Crystal; Space group; Case; Theory; Remark; Highest optical phonon frequency at Γ [cm-1]; measured
ThCu2Br6; P-31m, trigonal; -; rVV10; without LO-TO splitting; 179; -
KAu; Fm-3m; -; DFT (LDA); without LO-TO splitting; 113; -
CdPb3Te4; Pmm2; -; DFT-PBEsol; without LO-TO splitting; 121; -
MoWSiN; Pmm2, orthorhombic; -; DFT-PBEsol; without LO-TO splitting; 537; -
GaInAg2Se2Te2; C2, monoclinic; -; PET-MAD-S 1.6 (machine-learned potential); without LO-TO splitting; 218; -
ScSrCsI6; P312, trigonal; -; PET-OMAD-S (machine-learned potential); without LO-TO splitting; 208; -
MgCu4S3Te2; R3m; -; MACE-MPA-0 (machine-learned potential); without LO-TO splitting; 311; -
ZnMoO4; I41/a; -; PET-MAD-S 1.6 (machine-learned potential); without LO-TO splitting; 863; ZnMoO4 (P2/c): highest zone-centre phonon 878 cm⁻¹ (powder, FT-Raman)
pyrochlore Ta2Ca2O7; -; -; DFT-PBEsol; without LO-TO splitting; 899; -
Zr2Ni2Sn; Cmmm; -0.75% biaxial strain in the (010) plane; DFT-PBEsol; without LO-TO splitting; 262; -
NbCsNa2O4; I-42m, tetragonal; -; DFT (r2SCAN); without LO-TO splitting; 808; -
Sr2ScNbO6; Fm-3m; on the lattice of Ba2ScNbO6; MACE-MPA-0 (machine-learned potential); without LO-TO splitting; 751; -
Ga4Cu2Fe; I4/mmm, tetragonal; biaxial ε∥ = -3%, (100) plane; MACE-MPA-0 (machine-learned potential); without LO-TO splitting; 291; -
WC-type NbN; P-6m2; -; hybrid DFT (HSE06); without LO-TO splitting; 562; -
Pt2AgGa; I4/mmm; -; PET-OMat-S (machine-learned potential); without LO-TO splitting; 193; -
8H-SiC; -; under 4 GPa pressure; DFT-PBEsol; without LO-TO splitting; 961; SiC (3C (zinc blende), F-43m) at ambient pressure: highest zone-centre phonon 797.5 cm⁻¹ (292 K, FTIR reflectance)